Calculated properties

r2SCAN+D3(BJ) run on Sb2STe2 [P2/m] (remark: doubtful: the gap is so narrow that the bands may be inverted) finished: CBM effective mass = 0.19 m_e
HSE06 run on Ru2Ni [Cmcm], (001)-oriented surface, 6.3 Å slab finished: E_vac − EF = 5.15 eV
PBEsol run on Pt2CuGa [P4/mmm] finished: density of states within about 0.4 eV of the Fermi energy = 0.234 states/eV per atom
SCAN run on TiNbMoS6, sheet (remark: doubtful: the average over energy may be far from the value at the Fermi level itself, and can even change the other way) finished: density of states within about 0.4 eV of the Fermi energy = 0.599 states/eV per atom
PET-OMat-S (machine-learned potential) run on BeAg2GeS4 [I-4] finished: G_VRH = 23.43 GPa, isotropic Young's modulus in the Voigt–Reuss–Hill (VRH) scheme = 62.72 GPa, stiffness matrix element C11 = 92.21 GPa, stiffness matrix element C12 = 56.73 GPa, stiffness matrix element C13 = 52.90 GPa, stiffness matrix element C33 = 76.59 GPa
LDA run on AgAuO2 [P2_1/m] (remark: doubtful: it includes the strain energy of another functional's geometry) finished: enthalpy of formation = -0.21 eV per atom
PBEsol run on MoPd7 [I4/mmm] finished: stiffness matrix element C33 = 288.3 GPa, stiffness matrix element C44 = 107.9 GPa, isotropic Poisson ratio (VRH) = 0.327, polycrystalline longitudinal sound velocity = 5.256 km/s, shear sound speed (polycrystalline) = 2.663 km/s, ΘD (elastic) = 363.9 K
HSE06 run on Pt9Sn2Bi [P4/mmm], neutral Pt vacancy (site 3 of 4), 24-atom cell finished: density of states within about 0.4 eV of the Fermi energy = 0.313 states/eV per atom
EAM (force field) run on TaCo [Cmcm], (010)-oriented surface, 4.1 Å slab finished: γ_surf = 2.18 J m⁻²
PET-OMAD-S (machine-learned potential) run on Sc2In3N5 [R3m] finished: V/N = 15.0 Å^3/atom
HSE06 run on CsHF [C2/m], Ba on the Cs site (Ba_Cs), 1 of 8 replaced (remark: doubtful) finished: total spin moment per cell = 0.500 μB, largest single-site spin moment (m_max) = 0.007 μB
HSE06 run on Zr2NbIn, (110) film, approximately 12 Å thick, with Sn on the outermost In sites finished: calculated band-gap energy = 0.00 eV
r2SCAN+D3(BJ) run on TaNbN [P-3m1], neutral Nb interstitial (Nb_i), 24-atom supercell, referenced to the pure elements finished: defect formation energy = 9.24 eV
r2SCAN run on Al4CS4 [Cmc21] finished: CBM effective mass = 0.35 m_e
r2SCAN+D3(BJ) run on Bi7SbO4S8 [I4mm] finished: enthalpy of formation = -0.80 eV per atom
HSE06 run on La4PdSn3 [Pmm2], neutral missing Sn atom (v_Sn) (site 3 of 3), supercell of 32 atoms finished: density of states within about 0.4 eV of the Fermi energy = 0.682 states/eV per atom
HSE06 run on RuAl2 [I4/mmm], Cd substituting for Al, 1 in 32 finished: calculated largest eigenvalue gap in the neighborhood of the Fermi level = 0.236 eV, calculated ε(lowest unoccupied) − ε(highest occupied) = 0.000 eV [lab value: undoped RuAl2 (Fddd): band gap = 0.3 eV (polycrystal, 95% dense, Arrhenius fit of resistivity above 500 K)]
r2SCAN run on Mg2LaY2 [Cmcm], (001)-oriented surface, 11.0 Å slab finished: mean nearest-neighbour distance = 3.308 Å, film thickness (nucleus to nucleus) = 8.697 Å, closest atom–atom distance = 3.242 Å
HSE06 run on TiNb2Ru3 [P-3m1], (10-10) surface, 15.2 Å film finished: calculated band-gap energy = 0.00 eV
r2SCAN run on Ti2Ni2Cu2InAl [P-4m2] finished: unit-cell edge length a = 4.237 Å, c = 6.074 Å
r2SCAN+rVV10 run on AgSeO3 [P2_1/m], sheet, thickness 1 layer finished: enthalpy of formation = -0.42 eV per atom
r2SCAN-L run on Ti6FeIn2 [P-62m], Zr on the Ti site (Zr_Ti) (13-fold site), 1 of 18 replaced finished: density of states within about 0.4 eV of the Fermi energy = 1.201 states/eV per atom
PET-OMat-S (machine-learned potential) run on pyrite-type SiN2, Mo on the Si site (Mo_Si), 1 of 16 replaced finished: energy of substitution = 4.81 eV
r2SCAN run on Nb2Co3Ir3 [Fmmm] finished: mean Co–neighbor distance (12 nearest neighbors) = 2.668 Å